SnGe3O8 (P2/m) by SevenNet-0 (machine-learned potential) => formation energy -1.64 eV/atom
L12 NbCo3 (Pm-3m) by vdW-DF-cx (remark: doubtful: it includes the strain energy of another functional's geometry) => formation energy -0.22 eV/atom; vs experiment: NbCo3 (phase not stated): formation enthalpy -14.1 kcal/mol (298 K)
In3TiO6 (R3) by revPBE (remark: doubtful: it includes the strain energy of another functional's geometry) => formation energy -1.68 eV/atom
Zn4MgS5 (R3m) by r2SCAN meta-GGA => formation energy -1.11 eV/atom
Hg4Zn4S4TeSe3 (P3m1) by MACE-MPA-0 (machine-learned potential) => formation energy -0.42 eV/atom
In8AlGaSb10 (Cm) by DFT (PBEsol) (remark: doubtful: it includes the strain energy of another functional's geometry) => formation energy -0.08 eV/atom
Zr4Ni2N (Fd-3m) by DFT (PBEsol) => formation energy -0.87 eV/atom
TiZrN2 (P4/mmm) by PET-OMat-S (machine-learned potential) => formation energy -1.73 eV/atom
Al5P3As2 (Imm2) by MACE-MPA-0 (machine-learned potential) => formation energy -0.57 eV/atom
NiAs-type VP (P63/mmc) by DFT (PBE) (remark: doubtful: it includes the strain energy of another functional's geometry) => formation energy -0.82 eV/atom; vs experiment: formation enthalpy -255.2 kJ/mol (298 K)
double perovskite AgK2SbCl6 by PET-MAD-S 1.6+D3(BJ) (machine-learned potential) => formation energy -1.47 eV/atom
GaMo4Se8 (F-43m) by DFT (PBEsol) => formation energy -0.62 eV/atom
PdNaCsI2Br4 (I-4m2) by rev-vdW-DF2 => formation energy -1.13 eV/atom
orthorhombic CaCl2 (Pnnm) by DFT (PBEsol) (remark: doubtful: it includes the strain energy of another functional's geometry) => formation energy -2.45 eV/atom; vs experiment: formation enthalpy -795.1 kJ/mol (298 K, Kubaschewski thermochemical tables)
In3GaTeSe3 (Cm), sheet, 1 layer by optB88-vdW (remark: doubtful: it includes the strain energy of another functional's geometry) => formation energy -0.39 eV/atom
4H-GaSe by PBE+D3(BJ) => formation energy -0.56 eV/atom; vs experiment: GaSe (phase not stated): formation enthalpy -38.5 kcal/mol (298 K)
Ga2InAs3 (P3m1) by DFT (PBEsol) => formation energy -0.25 eV/atom
NiPtGe2 (Pmc21) by DFT (PBEsol) => formation energy -0.44 eV/atom
Pt2Sn2S3Se5, isolated sheet by PET-OMat-S (machine-learned potential) => formation energy -0.39 eV/atom
Sn4CuAu3 (C2/m) by SevenNet-0 (machine-learned potential) => formation energy -0.16 eV/atom
H16AsP3F4 (Cm) by PBE+D3(BJ) => formation energy -0.48 eV/atom
NbTaNa2O6 (R3) by DFT-LDA (remark: doubtful: it includes the strain energy of another functional's geometry) => formation energy -2.85 eV/atom
TeS2 (C2) by rSCAN (remark: doubtful: it includes the strain energy of another functional's geometry) => formation energy 0.08 eV/atom
Mo2SeTe3 (Pmn21) by r2SCAN+rVV10 (remark: doubtful: it includes the strain energy of another functional's geometry) => formation energy -0.40 eV/atom